Simulation summary

| Formula | Symmetry | Case | Method | Remark | Result | observed |
|---|---|---|---|---|---|---|
| WZ InAs | - | - | LAK | without LO-TO splitting | highest-frequency Γ mode without LO–TO splitting 200 cm^-1 | InAs (P63mc): highest zone-centre phonon 217.2 cm⁻¹ (nanostructure, 78 K, Raman scattering) |
| WSeO6 | P4/mmm | - | PBE | - | electronic density of states near the Fermi level (within about 0.2 eV) 0.517 states/eV per atom | - |
| TiNbVN3 | P-6m2 | P-6m2 order with 14% unlike pairs | MS2 | doubtful: it includes the strain energy of another functional's geometry | ΔE relative to the P3m1 configuration 1.325 meV atom⁻¹ | - |
| Si2GeC | P-4m2, No. 115 | - | GFN1-xTB (tight binding) | - | electronic density of states near the Fermi level (within about 0.2 eV) 0.106 states/eV per atom | - |
| SnSiO4 | Cmmm | -4.5% biaxial strain in the (100) plane, other dimensions held | GW (G0W0 from LDA) | - | theoretical minimum vertical band gap 5.591 eV | - |
| Ga2SeTe2 | C2/m, No. 12 | - | LDA | - | electronic density of states near the Fermi level (within about 0.2 eV) 0.328 states/eV per atom | - |
| Fe3Si (iron silicide) | Pm-3m, No. 221 | - | LAK | - | magnetization M 2.01 μB/atom | Fe3Si (DO3, Fm-3m): saturation moment per atom 1.2 μB (extrapolated to 0 K) |
| Si6GeSn5 | Cm | - | PET-OMat-S (machine-learned potential) | - | Debye temperature from elastic wave velocities 283.5 K | - |
| zinc-blende Si0.5Sn0.5 | - | - | PBE0 | - | theoretical band-gap energy 1.76 eV | - |
| BaPbH6 (barium lead hydride) | R-3m, No. 166 | external pressure of 8 GPa | PBE | - | theoretical band-gap energy 0.00 eV | - |
| Li5AgO2S | P4/mmm | - | PBEsol | - | enthalpy of formation -1.41 eV atom⁻¹ | - |
| ordered Hf0.75Zr0.25O2 | P1, No. 1 | (001)-plane biaxial strain: +1% | PBEsol | - | lattice constant a 5.062 Å; b 5.084 Å; c-axis lattice parameter 5.181 Å; density ρ 9.396 g cm⁻³; ⟨dNN⟩ 2.067 Å; d_min(Hf–first shell) 2.034 Å | - |
| Si2P2O | Cmc21, No. 36 | (001) plane strained biaxially by +2%, remaining dimensions unchanged | PBE | - | effective mass of electrons 0.49 m0 | - |
| D019 YAl3 | P63/mmc, No. 194 | (0001)-plane biaxial strain: -3.6% | r²SCAN | - | lowest Γ-point phonon frequency excluding acoustic modes (imaginary reported as negative) 145.6 cm^-1 | - |
| GeIn2Te4 | - | two-dimensional structure | r²SCAN | - | lattice constant a 4.253 Å; ⟨dNN⟩ 2.911 Å; z_max − z_min of the atomic positions 10.37 Å; d_min(In–first shell) 2.867 Å; longest In–neighbour distance in the first coordination sphere 3.187 Å | - |
| ordered Zr0.75Ti0.25Se2 | Pmm2, No. 25 | - | PBEsol | doubtful: the gap is so narrow that the bands may be inverted | mh* (harmonic average over directions) 0.240 m0 | - |
| CrFeCo4Ge2 (chromium iron cobalt germanide) | R-3m, No. 166 | keeping the CrFeRh4Ge2 lattice | PBE | doubtful | electronic density of states near the Fermi level (within about 0.2 eV) 0.396 states/eV per atom; spin polarization ratio near the Fermi energy 78.48 % | - |
| YScAlN3 (yttrium scandium aluminum nitride) | Imm2, No. 44 | (001)-plane biaxial strain: +2.4% | PET-MAD-S 1.6 (machine-learned potential) | - | atomic volume 12.0 Å³ per atom | - |
| CoZnTe2 (cobalt zinc telluride) | P-4m2, No. 115 | (001)-plane biaxial strain: +1.5% | PBEsol | - | magnetization M 0.00 μB/atom | - |
| KSrFe4As4 (potassium strontium iron arsenide) | C2/m, No. 12 | - | PBEsol | - | b 3.845 Å; c-axis lattice parameter 7.666 Å; density ρ 5.968 g cm⁻³; ⟨dNN⟩ 2.484 Å; conventional unit-cell parameter β 107.3 degrees; d_min(K–first shell) 3.260 Å | - |
| VNiCu intermetallic | Imm2, No. 44 | -1.5% strain applied along the [001] axis | vdW-DF-cx | - | Fermi velocity averaged over the Fermi surface 3.711 10⁵ m/s | - |
| KNa2Cl3 (potassium sodium chloride) | Immm, No. 71 | - | GW (G0W0 from PBE) | - | theoretical minimum vertical band gap 7.846 eV | - |
| ZrBr3 (zirconium bromide) | P63/mcm, No. 193 | (11-20)-plane biaxial strain: +1.6% | r2SCAN+D3(BJ) | - | atomic volume 31.6 Å³ per atom | - |
| ZnGeN2 | P21/c, No. 14 | +2% strain applied along the [100] axis | PBE | - | mh* (harmonic average over directions) 0.543 m0; E(ε) − E(0) 2.646 meV atom⁻¹; σ (uniaxial, tension positive) 3.543 GPa | - |